Within r2SCAN, WAcTmO6 (space group No. 149) (remark: 4f levels left out) is found to have a formation energy with spin-orbit coupling of -3.258 eV/atom.
Within HSE06+SOC, n-type conduction in CdMg4S5 (space group No. 156) is found to have a Seebeck coefficient at 600 K (doping 1e+18 per cm³) of -414 μV/K, a Seebeck coefficient at 600 K (doping 1e+19 per cm³) of -217 μV/K and a Seebeck coefficient at 600 K (doping 1e+20 per cm³) of -49 μV/K.
Within r2SCAN+SOC, Ni4AuGa (space group C2/m) is found to have an orbital moments (spins along [403], Au) of 0.015 μB.
Within r2SCAN, AlInS3 (space group No. 36) is found to have a powder d of 4.57 pm/V and a largest d with pump and harmonic polarised alike of 6.20 pm/V.
Within HSE06, the Ga_Ge–In_Ge complex in Ge is found to have a binding energy (positive if they attract) (Ga_Ge(-1) + In_Ge(-1) + 2 h⁺ → Ga_Ge–In_Ge(0)) of -0.07 eV, a binding energy (positive if they attract) (Ga_Ge(-1) + In_Ge(-1) + h⁺ → Ga_Ge–In_Ge(-1)) of -0.20 eV and a binding energy (positive if they attract) (Ga_Ge(-1) + In_Ge(-1) → Ga_Ge–In_Ge(-2)) of -0.59 eV.
The 197Au Mössbauer spectrum of Zr4AuN2 (space group Cmcm) was studied in r2SCAN, where its quadrupole splitting (Au) equals 3.16 mm/s, its field gradient Vzz (Au) equals 29.1 ×10²¹ V/m² and its field gradient's asymmetry (Au) equals 0.38.
Cs3B12H12Cl (space group No. 166) (T/K = 300) was studied in r2SCAN, where its lattice thermal conductivity equals 0.50 W/(m K), its isotopically pure lattice thermal conductivity equals 0.50 W/(m K), its lattice thermal conductivity in 100 nm grains equals 0.43 W/(m K) and its lattice thermal diffusivity equals 0.37 mm²/s.
CrSr2O4 (space group No. 64) was studied in r2SCAN+U, where its volume equals 13.0 Å³/atom. Experimentally, CrSr2O4 (Pna21) has a volume of 14.80 Å³/atom (diffraction).